Substitutional Ge on the Bi site in strontium bismuth oxide SrBi2O6 (P-31m) (1 in 6) was studied in HSE06 hybrid DFT (remark: doubtful: the run may have ended in a false, metastable or unconverged electronic or spin state), where its calculated maximum bandgap in the neighbourhood of the Fermi energy equals 1.603 eV and its calculated HOMO-LUMO energy gap ΔE_HL equals 0.693 eV. As measured, undoped SrBi2O6 (P-31m) has an optical gap of 2.0 eV (diffuse reflectance).
Substitutional Li on the Si site in SiO2 (I-42d) (12.5% Li) was studied in r²SCANh, where its calculated maximum bandgap in the neighbourhood of the Fermi energy equals 4.601 eV, its net spin magnetic moment per cell equals 3 μ_B and its maximum site-projected spin moment equals 0.570 μ_B. Experimentally, undoped SiO2 (quartz, P3121) has a band gap of 9.0 eV (approximate).
Within HISS, a neutral Kr interstitial in CsPdO6I (P312) (27-atom cell) is found to have a calculated maximum bandgap in the neighbourhood of the Fermi energy of 4.102 eV and a calculated HOMO-LUMO energy gap ΔE_HL of 4.102 eV.
Within HSE06 hybrid DFT, the beryllium phosphide BeP2 (C2/c) is found to have a calculated maximum bandgap in the neighbourhood of the Fermi energy of 1.599 eV and a calculated HOMO-LUMO energy gap ΔE_HL of 1.599 eV.
Within optB86b-vdW, a neutral Sn-site vacancy (site 5 of 5) in magnesium tin oxide Mg3Sn5O8 (Pm) (32-atom cell) is found to have a calculated maximum bandgap in the neighbourhood of the Fermi energy of 0.473 eV and a calculated HOMO-LUMO energy gap ΔE_HL of 0.197 eV.
Within HSE06 hybrid DFT, neutral O in an interstitial position in cesium zinc sulfide Cs2ZnS2 (Ibam) (30-atom cell) is found to have a calculated maximum bandgap in the neighbourhood of the Fermi energy of 3.570 eV and a calculated HOMO-LUMO energy gap ΔE_HL of 3.570 eV.
Substitutional P on the Si site (site 2 of 5) in Ti2Si5C7 (R3m) (20% P) was studied in HSE06 hybrid DFT (remark: doubtful: the moment doesn't fit the electron count, so bands are partly filled on this k-mesh), where its calculated maximum bandgap in the neighbourhood of the Fermi energy equals 0.991 eV, its calculated HOMO-LUMO energy gap ΔE_HL equals 0.000 eV, its net spin magnetic moment per cell equals 0.875 μ_B and its maximum site-projected spin moment equals 0.503 μ_B.
Substitutional Li on the Hg site (site 1 of 2) in ordered Hg0.75Zn0.25Te (Amm2) (1 in 12) was studied in HSE06 hybrid DFT, where its calculated maximum bandgap in the neighbourhood of the Fermi energy equals 0.618 eV and its calculated HOMO-LUMO energy gap ΔE_HL equals 0.000 eV.
Within HSE12, Mg2SiO4 (Cmc2_1) is found to have a calculated maximum bandgap in the neighbourhood of the Fermi energy of 7.465 eV and a calculated HOMO-LUMO energy gap ΔE_HL of 7.465 eV. Experiment gives Mg2SiO4 (forsterite, Pnma) an optical gap of 7.5 eV (single crystal, onset of absorption, possibly excitonic, band gap may be higher, optical transmission).
Substitutional In on the Al site (4-fold site) in calcium aluminum oxide Ca2Al2O5 (Ima2) (1 in 8) was studied in DFT-LDA, where its calculated maximum bandgap in the neighbourhood of the Fermi energy equals 2.709 eV and its calculated HOMO-LUMO energy gap ΔE_HL equals 2.709 eV.
Within HSE06 hybrid DFT, substitutional Ir on the Ta site in lithium tantalum oxide Li7TaO6 (R3) (1 in 4) is found to have a calculated maximum bandgap in the neighbourhood of the Fermi energy of 2.726 eV, a calculated HOMO-LUMO energy gap ΔE_HL of 1.619 eV, a net spin magnetic moment per cell of 2 μ_B and a maximum site-projected spin moment of 1.276 μ_B.
A neutral P-site vacancy (next to 3 Ga and 1 In) in ordered In0.5Ga0.5P0.75Sb0.25 (P1) (32-atom cell) was studied in HSE06 hybrid DFT, where its calculated maximum bandgap in the neighbourhood of the Fermi energy equals 0.515 eV and its calculated HOMO-LUMO energy gap ΔE_HL equals 0.000 eV.
Within r2SCAN meta-GGA, As substituting for S (next to 2 Cd and 2 Mg) in Mg2CdZn2S5 (I-4m2) (1 in 25) is found to have a calculated maximum bandgap in the neighbourhood of the Fermi energy of 1.676 eV and a calculated HOMO-LUMO energy gap ΔE_HL of 0.738 eV.
Substitutional Cd on the In site in In2Ga4As3Sb3 (P31m) (1 in 6) was studied in HSE06 hybrid DFT, where its calculated maximum bandgap in the neighbourhood of the Fermi energy equals 0.354 eV and its calculated HOMO-LUMO energy gap ΔE_HL equals 0.000 eV.
Within DD-r²SCANH, substitutional Cd on the Sc site in scandium niobium oxide ScNbO4 (C2/m) (1 in 6) is found to have a calculated maximum bandgap in the neighbourhood of the Fermi energy of 3.306 eV, a calculated HOMO-LUMO energy gap ΔE_HL of 2.516 eV, a net spin magnetic moment per cell of 1 μ_B and a maximum site-projected spin moment of 0.782 μ_B. Experimentally, undoped ScNbO4 (monoclinic wolframite-type, P2/c) has a band gap of 4.8 eV (powder, UV-vis diffuse reflectance).
Within HISS, substitutional Ca on the Ta site in trirutile-type NiTa2O6 (1 in 8) (remark: doubtful) is found to have a calculated maximum bandgap in the neighbourhood of the Fermi energy of 1.333 eV and a calculated HOMO-LUMO energy gap ΔE_HL of 0.390 eV.
Within evGW0@r²SCAN, In5GaTeSe5 (P3m1) is found to have a calculated maximum bandgap in the neighbourhood of the Fermi energy of 1.257 eV and a calculated HOMO-LUMO energy gap ΔE_HL of 1.257 eV.
the lanthanum chromium sulfide LaCrS3 (Pnma) was studied in BEEF-vdW, where its calculated maximum bandgap in the neighbourhood of the Fermi energy equals 0.209 eV and its calculated HOMO-LUMO energy gap ΔE_HL equals 0.209 eV.
Within HSE06 hybrid DFT, substitutional In on the Ga site (site 2 of 2) in Ga2Al3BAs6 (Pm) (1 in 4) is found to have a calculated maximum bandgap in the neighbourhood of the Fermi energy of 1.172 eV and a calculated HOMO-LUMO energy gap ΔE_HL of 1.172 eV.
Within B1WC, a neutral O-site vacancy (site 1 of 3) in magnesium oxide MgO (Ibam) (48-atom cell) (remark: doubtful) is found to have a calculated maximum bandgap in the neighbourhood of the Fermi energy of 2.378 eV. Experimentally, undoped MgO (Fm-3m) has a band gap of 7.8 eV.
Within WC, a neutral Sc vacancy (site 1 of 2) in YSc2In3N6 (Cm) (24-atom cell) is found to have a calculated maximum bandgap in the neighbourhood of the Fermi energy of 0.564 eV and a calculated HOMO-LUMO energy gap ΔE_HL of 0.000 eV.
Substitutional Ca on the Rb site in rubidium barium rhodium fluoride RbBaRhF6 (F-43m) (1 in 4) was studied in HSE06 hybrid DFT, where its calculated maximum bandgap in the neighbourhood of the Fermi energy equals 3.712 eV, its calculated HOMO-LUMO energy gap ΔE_HL equals 0.000 eV, its net spin magnetic moment per cell equals 1 μ_B and its maximum site-projected spin moment equals 0.215 μ_B.
Within r2SCAN meta-GGA, a neutral Sr vacancy (8-fold site) in Sr4Hf3TiO12 (P-1) (40-atom cell) (remark: doubtful: the moment doesn't fit the electron count, so bands are partly filled on this k-mesh) is found to have a calculated maximum bandgap in the neighbourhood of the Fermi energy of 2.863 eV and a calculated HOMO-LUMO energy gap ΔE_HL of 0.000 eV.
Within HSE06 hybrid DFT, substitutional Bi on the Se site (site 4 of 6) in ordered Sn0.5Ge0.5Se0.75Te0.25 (Pm) (1 in 12) is found to have a calculated maximum bandgap in the neighbourhood of the Fermi energy of 0.812 eV and a calculated HOMO-LUMO energy gap ΔE_HL of 0.000 eV.
ordered Cd0.5Zn0.5S0.875Se0.125 (P3m1) was studied in HSE06 hybrid DFT, where its calculated maximum bandgap in the neighbourhood of the Fermi energy equals 2.275 eV and its calculated HOMO-LUMO energy gap ΔE_HL equals 2.275 eV.
ordered Ga0.75Al0.25P0.75Sb0.25 (Amm2) was studied in HSE06 hybrid DFT, where its calculated maximum bandgap in the neighbourhood of the Fermi energy equals 0.846 eV and its calculated HOMO-LUMO energy gap ΔE_HL equals 0.846 eV.
Ga4Al2BP7 (R3m) was studied in HSE06 hybrid DFT, where its calculated maximum bandgap in the neighbourhood of the Fermi energy equals 1.506 eV and its calculated HOMO-LUMO energy gap ΔE_HL equals 1.506 eV.
Within HSE06 hybrid DFT, a neutral Te-site vacancy (site 6 of 7) in cadmium zinc telluride Cd3Zn4Te7 (R3m) (42-atom cell) is found to have a calculated maximum bandgap in the neighbourhood of the Fermi energy of 1.674 eV and a calculated HOMO-LUMO energy gap ΔE_HL of 1.674 eV.
A sheet of InSe2 was studied in HSE06 hybrid DFT, where its calculated maximum bandgap in the neighbourhood of the Fermi energy equals 1.363 eV and its calculated HOMO-LUMO energy gap ΔE_HL equals 1.363 eV.
Within GGA-PBEsol, substitutional O on the N site (next to 2 Al, 3 In and 1 Sc) in scandium indium aluminum nitride Sc2In3AlN6 (P2/m) (1 in 12) is found to have a calculated maximum bandgap in the neighbourhood of the Fermi energy of 0.517 eV and a calculated HOMO-LUMO energy gap ΔE_HL of 0.000 eV.
Within HISS, Sc substituting for W in CaWO4 (I41/a) (1 in 8) is found to have a calculated maximum bandgap in the neighbourhood of the Fermi energy of 2.844 eV, a calculated HOMO-LUMO energy gap ΔE_HL of 1.297 eV, a net spin magnetic moment per cell of 3 μ_B and a maximum site-projected spin moment of 0.676 μ_B.
Substitutional Ga on the Pt site in 1T-PtS2 (1 in 9) was studied in r²SCAN+rVV10, where its calculated maximum bandgap in the neighbourhood of the Fermi energy equals 0.678 eV and its calculated HOMO-LUMO energy gap ΔE_HL equals 0.000 eV. In experiments on undoped PtS2 (P-3m1), the band gap is 0.95 eV (layer-type structure).